First-principles data

| Crystal | Space group | Case | experiment | Theory | Remark | Cell volume per atom [A^3/atom] |
|---|---|---|---|---|---|---|
| monoclinic SnPb$_5$S$_3$TeSe$_2$ | Cm | - | - | PET-OMat-S (machine-learned potential) | - | 29.3 |
| orthorhombic CdSn$_2$ZnO$_4$ | Imm2 | - | - | rev-vdW-DF2 | - | 17.1 |
| rhombohedral SrTiO$_3$ | R3c | - | SrTiO3 (Pm-3m): volume = 11.91 Å³/atom (diffraction) | MACE-MPA-0 (machine-learned potential) | - | 12.4 |
| orthorhombic Cr$_3$B$_4$ | Immm | -0.8% uniaxial strain along [001] | unstrained Cr3B4 (Immm): volume = 8.20 Å³/atom (diffraction) | PET-MAD-S 1.6 (machine-learned potential) | - | 7.7 |
| monoclinic Na$_6$CdSn$_2$ | C2/m | - | - | PET-MAD-S 1.6 (machine-learned potential) | - | 28.8 |
| orthorhombic RhPtCuAl$_3$ | Pmm2 | - | - | DFT (PBEsol) | - | 16.3 |
| SC16 GaAs | Pa-3 | - | GaAs (F-43m): volume = 22.59 Å³/atom (diffraction) | bond-order (force field) | - | 20.7 |
| trigonal PbMn$_2$S$_6$ | P$\bar{3}$1m | - | - | SevenNet-l3i5 (machine-learned potential) | not the ground state; doubtful: it relaxed to a cell whose proportions differ from the given one's by over 8% | 21.6 |
| orthorhombic SrSn$_3$Ti$_4$O$_{12}$ | Amm2 | at 12 GPa | - | DFT (r2SCAN) | - | 11.6 |
| tetragonal Ag$_2$Pd$_2$SbAs | P4mm | - | - | DFT (r2SCAN) | - | 18.1 |
| tetragonal Au$_5$In | P4/mmm | - | - | AM05 | - | 18.1 |
| Y5Cu4Ga | P4/mmm | +1.2% uniaxial strain along [001] | - | DFT (PBEsol) | - | 20.6 |
| trigonal ordered Mg$_{0.5}$Zn$_{0.5}$O | P3m1 | - | - | LDA+U | - | 11.1 |
| SrMgPd2Zn | I-4m2 | - | - | DFT (LDA) | - | 19.6 |
| Fe13Ge3 | Pm-3m | +1.5% uniaxial strain along [111] | - | hybrid DFT (HSE06) | doubtful | 12.7 |
| C16H4F6P2Te2 | P-1 | - | - | r2SCAN+rVV10 | - | 13.2 |
| orthorhombic TiTaMo$_4$ | Cmmm | - | - | PET-OMat-S (machine-learned potential) | - | 16.2 |
| wurtzite CdTe | P6$_3$mc | - | CdTe (F-43m): volume = 34.01 Å³/atom (diffraction) | SCAN+rVV10 | - | 34.4 |
| orthorhombic Co$_3$PtCu$_3$ | Imm2 | - | - | EAM (force field) | - | 11.7 |
| trigonal Cu$_2$SnBi | P$\bar{3}$m1 | P-3m1 order with 50% unlike pairs | - | PET-OMat-S (machine-learned potential) | - | 20.6 |
| tetragonal Zr$_8$W | I4/mmm | - | - | PET-OMAD-S (machine-learned potential) | - | 21.2 |
| KGaGeO4 | I-4 | -1% uniaxial strain along [110] | - | DFT (PBEsol) | - | 16.3 |
| monoclinic AgH$_4$C$_2$N$_3$S$_2$ | P2$_1$/c | - | volume = 14.31 Å³/atom (diffraction) | SevenNet-0+D3(BJ) (machine-learned potential) | - | 12.5 |
| RuCuC5N6O | I4mm | - | - | DFT (PBEsol) | - | 20.8 |